HSE06@PBE run on monoclinic hafnium oxide, (010) surface plane, thickness t = 7.8 Å finished: electron affinity = 1.63 eV [measured: HfO2 (phase not stated): electron affinity = 2.5 eV]
HSEsol run on CuPt-ordered InP0.5As0.5, (11-20) surface plane, thickness t = 8.6 Å finished: electron affinity = 3.91 eV
LDA run on monoclinic InGaO3, (001) surface plane, thickness t = 17.9 Å finished: electron affinity = 6.52 eV
HSE06@PBE run on zinc-blende Si0.5Sn0.5, (110) surface plane, 6.4 Å thick hydrogen-passivated film finished: electron affinity = 3.08 eV
PBE+D3(BJ) run on CdI2-type magnesium iodide, two-dimensional crystal, 3L finished: electron affinity = 2.73 eV
GGA-PBEsol run on RbCuTe in P4/nmm, (100) surface, 4.7 Å film finished: electron affinity = 1.89 eV
PBE+D4 run on Sb2BiBrI2 in P21, (100) surface plane, thickness t = 8.7 Å finished: electron affinity = 4.18 eV
optB86b-vdW run on ordered In0.5Ga0.5S0.5Se0.5 in R3m, two-dimensional crystal, 2L finished: electron affinity = 4.83 eV
HSE run on SnPbSTe in Cm, (010) surface plane, thickness t = 8.8 Å finished: electron affinity = 3.42 eV
GGA-PBE run on Pb3SSeTe in P3m1, (11-20) surface plane, thickness t = 10.9 Å finished: electron affinity = 3.89 eV
RPBE run on ordered MoSe1.5Te0.5, two-dimensional crystal finished: electron affinity = 3.72 eV
HSE06@PBE run on KMgSb in P4/nmm, (100) surface plane, thickness t = 9.7 Å finished: electron affinity = 2.38 eV
LDA run on tungsten disulfide in P63/mmc, two-dimensional crystal, 3L finished: electron affinity = 4.38 eV [measured: WS2 (R3m): electron affinity = 3.62 eV (film, 1 layer, inverse photoemission with UPS)]
LDA run on BiSbTe3 in P2/m, two-dimensional crystal, thickness 1 layer finished: electron affinity = 4.45 eV
revPBE run on GaAl2P3 in P3m1, (11-20) surface, 5.8 Å film finished: electron affinity = 4.96 eV
GGA-PBE run on ordered In0.5Ga0.5Se0.5Te0.5 in C2, (100) surface plane, thickness t = 8.4 Å finished: electron affinity = 4.01 eV
HSE run on rock-salt barium sulfide in Fm-3m, (110) surface plane, thickness t = 15.7 Å finished: electron affinity = 1.82 eV [measured: BaS (cubic, Fm-3m): electron affinity = 0.84 eV (800 K)]
GGA-PBE run on Na4H3F in P4/mmm, (110) surface plane, thickness t = 4.8 Å finished: electron affinity = 0.99 eV
GGA-PBEsol run on SrLi4CTe in R3m, (11-20) surface plane, thickness t = 10.6 Å (remark: doubtful: the cells may differ in a second way, such as a distortion that only some of them made, so their differences needn't come from the stated change) finished: electron affinity = 2.59 eV
PBE0@PBE run on B2 potassium chloride, (110) surface plane, thickness t = 7.9 Å finished: electron affinity = 0.76 eV [measured: KCl (Fm-3m): electron affinity = 0.413 eV]
GGA-PBE run on KInTe2 in I4/mcm, (101) surface plane, thickness t = 5.7 Å finished: electron affinity = 2.67 eV
PBE+D3 run on BiSbSeTe2 in C2/m, two-dimensional crystal, 3L finished: electron affinity = 4.54 eV
PBEsol+D3(BJ) run on BiSbSTe2 in R3m, two-dimensional crystal, thickness 1 layer (remark: doubtful) finished: electron affinity = 4.32 eV
r²SCAN run on CoCrS2Br2 in Pmm2, sheet, 1 layer finished: electron affinity = 6.10 eV
LDA run on arsenic telluride, two-dimensional crystal finished: electron affinity = 3.71 eV
GGA-PBEsol run on NaCuSe in P4/nmm, (100) surface plane, thickness t = 6.0 Å finished: electron affinity = 3.15 eV
HSE06@PBE run on ordered Mg0.5Zn0.5Te in Pmc21, (110) surface plane, thickness t = 3.9 Å finished: electron affinity = 2.91 eV
GGA-PBE run on ZrPI, two-dimensional crystal (remark: doubtful) finished: electron affinity = 4.77 eV
rev-vdW-DF2 run on In3Se2S in Cm, two-dimensional crystal, thickness 1 layer (remark: doubtful) finished: electron affinity = 4.79 eV
HSEsol run on ordered Sn0.5Ge1.5NBr, two-dimensional crystal (remark: doubtful) finished: electron affinity = 4.43 eV
LDA+SOC run on 3R-MoSe2 in R3m, sheet, 4 layers (remark: doubtful) finished: electron affinity = 4.27 eV
LDA run on ordered Cd0.5Hg0.5S0.5Te0.5 in P3m1, (11-20) surface plane, thickness t = 4.3 Å finished: electron affinity = 3.91 eV